DFT results

SrTiGeO<sub>5</sub> (P2<sub>1</sub>/c), -1.2% biaxial strain parallel to (001)
functional: DFT-PBEsol
lattice constant a: 6.707 Å
lattice constant b: 8.940 Å
lattice constant c: 7.237 Å
density: 4.781 g/cm³
mean distance to the nearest neighbour: 1.855 Å
shortest distance from Sr to its first shell of neighbours: 2.423 Å
lab value: SrTiGeO5 (P21/c): a = 6.785 Å (298 K, powder X-ray diffraction, on the paper's own axes)

Y4PdGe8 (Pmm2), at 5 GPa
functional: DFT-PBEsol
density of states within about 0.4 eV of the Fermi level: 0.370 states/eV per atom

Hf<sub>2</sub>ZrNbO<sub>8</sub> (Pmm2), +1.5% [100] uniaxial strain
functional: DFT (LDA)
remark: doubtful
density of states within about 0.4 eV of the Fermi level: 0.257 states/eV per atom

La2IrIn8 (P4/mmm)
functional: CHGNet 0.3.0 (machine-learned potential)
volume: 25.8 Å³ per atom
lab value: volume 24.79 Å³/atom (293 K, diffraction)